Computed values

1. Zr2N2S (P-3m1), at 4 GPa: PBEsol change in volume -2.226 %
2. cubic lead(II) chloride (Fm$\bar{3}$m): RPBE volume 31.1 Å³/atom; vs measured: PbCl2 (Pnma): volume = 25.91 Å³/atom (diffraction)